cubic SrMnO3 / SevenNet-0 (machine-learned potential) (remark: not the ground state) / average volume per atom: 11.7 Å3/atom; vs lab value: SrMnO3 (P63/mmc): volume 11.64 Å³/atom (diffraction)
rhombohedral LiAgF2 (space group R-3m), uniaxial [1-100] strain of -3%, laterally clamped / GGA-PBE (remark: doubtful) / hole effective mass (harmonic mean over directions): 1.100 m_0
Al2O3 (space group R3m), +0.8% uniaxial strain along [0001] / PET-MAD-S 1.6+D3(BJ) (machine-learned potential) / average volume per atom: 9.0 Å3/atom; vs lab value: unstrained Al2O3 (R-3c): volume 8.47 Å³/atom (diffraction)
trigonal B3PAsSb (space group P3m1) / GGA-PBE / hole effective mass (harmonic mean over directions): 0.255 m_0
tetragonal LuScO2I2 (space group P4mm) / HSE / calculated Eg: 3.01 eV
A-Gd2O3, +2% equibiaxial strain in (0001) / r²SCAN / electron effective mass: 0.78 m_0
rhombohedral LuBiAl2O6 (space group R3), +2.4% (0001) biaxial strain, out-of-plane dimension fixed / mBJ / hole effective mass (harmonic mean over directions): 1.924 m_0
tetragonal RbCdSb (space group P4/nmm), -1.2% equibiaxial strain in (001) / DFT-LDA / energy difference ΔE with respect to the unstrained lattice: 1.629 meV per atom / average in-plane normal stress (+ tensile, − compressive): -0.698 GPa